DFT results

Crystal, Space group, System, Functional, Remark, Result, measured
GaIn2Zr, "P4/mmm, No. 123", "tantalum at the zirconium position, 1 in 8", r2SCAN meta-GGA, -, density of states within about 0.4 eV of the Fermi energy 0.406 states/eV per atom, -
Al3Cu2RhZr3, "P-62m, No. 189", -, DFT (PBEsol), -, density of states within about 0.4 eV of the Fermi energy 0.767 states/eV per atom; G_VRH 68.13 GPa; E_Hill 176.1 GPa; elastic stiffness constant C11 219.8 GPa; elastic stiffness constant C12 86.37 GPa; elastic stiffness constant C13 117.5 GPa, -
La4SbSe3, "Pmmm, No. 47", -, DFT-LDA, -, density of states within about 0.4 eV of the Fermi energy 0.505 states/eV per atom, -
CoMoNb2, "Fm-3m, No. 225", "titanium at the niobium position, 1 in 16", r2SCAN meta-GGA, -, density of states within about 0.4 eV of the Fermi energy 0.631 states/eV per atom; spin polarization near the Fermi level 31.99 %; cell spin magnetic moment 9.053 μ_B; largest local spin magnetic moment μ_spin 1.483 μ_B, -
GaSc2YO, "Cmcm, No. 63", -, DFT-LDA, -, density of states within about 0.4 eV of the Fermi energy 0.777 states/eV per atom, -
Ir3Sc3Ge2Si, "P31m, No. 157", "neutral scandium-on-iridium antisite, 27-atom cell", HSE06 hybrid DFT, -, density of states within about 0.4 eV of the Fermi energy 0.172 states/eV per atom, -
Mo6YSe8, "R-3, No. 148", "phosphorus at the selenium position (next to 3 Mo and 1 Y), 1 in 16", r²SCAN+SOC, -, density of states within about 0.4 eV of the Fermi energy 0.325 states/eV per atom, -
AlB2-type MnB2, P6/mmm, -, DFT (PBEsol), -, density of states within about 0.4 eV of the Fermi energy 0.266 states/eV per atom; largest local spin magnetic moment μ_spin 2.139 μ_B, "ordered moment = 2.6 μB (powder, for Mn, neutron diffraction)"
Ga4Pd3Y, "P4/mmm, No. 123", "zinc at the gallium position, 1 in 16", HSE06 hybrid DFT, -, density of states within about 0.4 eV of the Fermi energy 0.399 states/eV per atom, -
Ni3PtCo3Fe, "R-3m, No. 166", "manganese at the iron position, 1 in 4", DFT (PBEsol), -, density of states within about 0.4 eV of the Fermi energy 1.161 states/eV per atom; spin polarization near the Fermi level -47.50 %; cell spin magnetic moment 39.96 μ_B; largest local spin magnetic moment μ_spin 3.322 μ_B, -
ZnCs2Cl5, "P4/mmm, No. 123", -, r2SCAN meta-GGA, -, density of states within about 0.4 eV of the Fermi energy 1.194 states/eV per atom, -
Ti2TaAlC2, P-3m1, "P substituting for C (next to 3 Ta and 3 Ti), 1 in 16", SOGGA11, -, density of states within about 0.4 eV of the Fermi energy 0.364 states/eV per atom, -
L21 AlCo2Ta, -, "lead at the aluminum position, 1 in 8", AM05, -, density of states within about 0.4 eV of the Fermi energy 0.688 states/eV per atom; spin polarization near the Fermi level -15.32 %; cell spin magnetic moment 14.15 μ_B; largest local spin magnetic moment μ_spin 0.884 μ_B, -
Ta3V3Rh2, R32, "neutral Ta-on-Rh antisite, 32-atom cell", DFT (PBEsol), -, density of states within about 0.4 eV of the Fermi energy 0.888 states/eV per atom, -
In2Ag6Au, "C2/m, No. 12", "neutral missing indium atom, 36-atom cell", SOGGA, -, density of states within about 0.4 eV of the Fermi energy 0.295 states/eV per atom, -
RuLaAsO, "P4/nmm, No. 129", -, DFT (PBEsol), -, density of states within about 0.4 eV of the Fermi energy 0.308 states/eV per atom, -
tungsten monoboride, "C2/c, No. 15", "cadmium at the tungsten position, 1 in 14", r2SCAN meta-GGA, -, density of states within about 0.4 eV of the Fermi energy 0.351 states/eV per atom, -
Zr5Sb3As, "P63/mcm, No. 193", -, r²SCAN+SOC, -, density of states within about 0.4 eV of the Fermi energy 0.528 states/eV per atom, -
Cu3Hf5, "P4/mmm, No. 123", "neutral hafnium-on-copper antisite (13-fold site), 32-atom cell", r²SCAN+SOC, -, density of states within about 0.4 eV of the Fermi energy 0.775 states/eV per atom, -
trigonal barium disilicide, "P-3m1, No. 164", "neutral potassium interstitial, 54-atom cell", r²SCAN-L, "doubtful: the cells may differ in a second way, such as a distortion that only some of them made, so their differences needn't come from the stated change", density of states within about 0.4 eV of the Fermi energy 0.322 states/eV per atom, -
marcasite-type ruthenium dinitride, -, "carbon at the nitrogen position, 25% C", DFT (PBEsol), -, density of states within about 0.4 eV of the Fermi energy 0.409 states/eV per atom, -
RuTaK2O6, "Fm-3m, No. 225", "molybdenum at the tantalum position, 1 in 4", TM, not the ground state; doubtful, density of states within about 0.4 eV of the Fermi energy 0.319 states/eV per atom; spin polarization near the Fermi level 13.33 %; cell spin magnetic moment 6.994 μ_B; largest local spin magnetic moment μ_spin 1.168 μ_B, -
O3-type sodium titanium disulfide, -, "neutral missing titanium atom, 28-atom cell", HISS, -, density of states within about 0.4 eV of the Fermi energy 0.268 states/eV per atom, -
NbTiY2Ge2, "P-4m2, No. 115", "neutral niobium-on-yttrium antisite, 24-atom cell", TM, -, density of states within about 0.4 eV of the Fermi energy 0.799 states/eV per atom, -
1T-titanium diselenide, -, "cadmium at the titanium position, 1 in 9", HSE12s, -, density of states within about 0.4 eV of the Fermi energy 0.231 states/eV per atom, -
RuIrCu2Al8, C222, "Pb substituting for Al (next to 11 Al, 2 Cu, 1 Ir and 1 Ru), 1 in 24", HISS, -, density of states within about 0.4 eV of the Fermi energy 0.286 states/eV per atom, -
Ta2W2S3Se5, P3m1, "neutral Se vacancy (site 1 of 5), 48-atom cell", optB88-vdW, -, density of states within about 0.4 eV of the Fermi energy 0.385 states/eV per atom, -
dicalcium cuprate, "Immm, No. 71", "lithium at the copper position, 1 in 5", rev-vdW-DF2, -, density of states within about 0.4 eV of the Fermi energy 0.116 states/eV per atom, -
CuIrCa2N, "P4/mmm, No. 123", "neutral copper self-interstitial, 30-atom cell", DFT (PBEsol), -, density of states within about 0.4 eV of the Fermi energy 0.359 states/eV per atom, -
La2Ir5Ni5, Pmmm, "Ag substituting for Ir (next to 4 Ir and 4 Ni), 10% Ag", HSE06 hybrid DFT, -, density of states within about 0.4 eV of the Fermi energy 0.559 states/eV per atom, -
Co3MoSiGe3, "P1, No. 1", -, r2SCAN meta-GGA, -, density of states within about 0.4 eV of the Fermi energy 0.770 states/eV per atom; mixing enthalpy with respect to R3 MoCo3Si4 and R3 MoCo3Ge4 35.36 meV/atom, -
Sr4TiCoO8, Cmmm, "S substituting for O (next to 1 Co), 1 in 16", DFT (PBEsol), -, density of states within about 0.4 eV of the Fermi energy 0.353 states/eV per atom; spin polarization near the Fermi level -62.29 %; cell spin magnetic moment 2 μ_B; largest local spin magnetic moment μ_spin 0.714 μ_B, -